Calculated properties

formula	symmetry	system	measured	functional	remark	result
NbSnS2Se2	P-6m2	at 1 GPa	-	rVV10	-	volume 22 Å³/atom
SnO2	P1	-	SnO2 (P42/mnm): highest zone-centre phonon = 781 cm⁻¹ (Raman)	PBEsol	without LO-TO splitting	highest zone-center phonon 839 cm-1
BeO (beryllium oxide)	P63/m	at 1.5 GPa	BeO (P63mc) at ambient pressure: volume = 6.90 Å³/atom (diffraction)	r²SCAN	-	volume 8 Å³/atom
Tl3Ga3SeS2Te3	P1	-	-	rVV10	-	formation energy -0.3 eV/atom
HfRu4Zn2Ge	P4/mmm	-	-	PET-OMat-S (machine-learned potential)	-	shear modulus (Hill average) 85.38 GPa; Young's modulus (Hill average) 223.1 GPa; elastic constant C11 310.2 GPa; elastic constant C12 111.9 GPa; elastic constant C13 149.2 GPa; elastic constant C33 286.5 GPa
cubic boron nitride	-	+2.4% uniaxial strain along [001]	unstrained BN (F-43m): volume = 5.91 Å³/atom (diffraction)	PBEsol+D3	-	volume 6 Å³/atom
WPtS3Te	P3m1	-	-	r²SCAN+rVV10	-	lowest optical phonon at the zone centre (negative if imaginary) 23.83 cm⁻¹
Be2Cd2ZnHgS6	Cm	+0.75% shear strain between [100] and [010]	-	PBEsol	without LO-TO splitting	highest zone-center phonon 599 cm-1
LaBiRuAlO6	R3	-	-	MACE-MPA-0 (machine-learned potential)	-	shear modulus (Hill average) 48.37 GPa; Young's modulus (Hill average) 130.2 GPa; highest zone-centre vibration of the computed cell 580.8 cm⁻¹; energy of mixing from La2RuAlO6 and Bi2RuAlO6 in the R-3 structure 8.284 meV/atom; Poisson's ratio (Hill average) 0.346; longitudinal speed of sound in a polycrystal 5.107 km/s
IrSn2	Fm-3m	-	band gap = 0 eV (a metal, no gap)	MS2	-	calculated band gap 0.0 eV
Fe2CoMn2Ni	P4mm	on the lattice of Fe2CoPt2Ni	-	PBEsol+SOC	-	magnetic moment 2.4 μB/atom
10H-zinc sulphide	-	-0.8% biaxial strain in the (0001) plane	unstrained ZnS (10-layer polytype, P63mc): volume = 19.76 Å³/atom (diffraction)	LDA	-	volume 19 Å³/atom
CaMnAs	P4/nmm	-	-	HSE06+D3(BJ)	doubtful	lowest optical phonon at the zone centre (negative if imaginary) 111.6 cm⁻¹
La3ZnCd2	P4/mmm	-	-	PBEsol	-	resistivity times mean free path, ρλ (in the basal plane) 16.08 10⁻¹⁶ Ω m²; resistivity times mean free path, ρλ (along c) 17.36 10⁻¹⁶ Ω m²; Poisson's ratio (Hill average) 0.310; longitudinal speed of sound in a polycrystal 3.354 km/s; transverse speed of sound in a polycrystal 1.758 km/s; elastic Debye temperature 194.0 K
Y2Se3 (yttrium(III) selenide)	R-3c	on the lattice of La2Se3	-	B3PW91	-	calculated smallest direct gap 3.449 eV
PtV2Si2	P4/mbm	-	-	HSE06	doubtful: it includes the strain energy of another functional's geometry	formation energy -0.6 eV/atom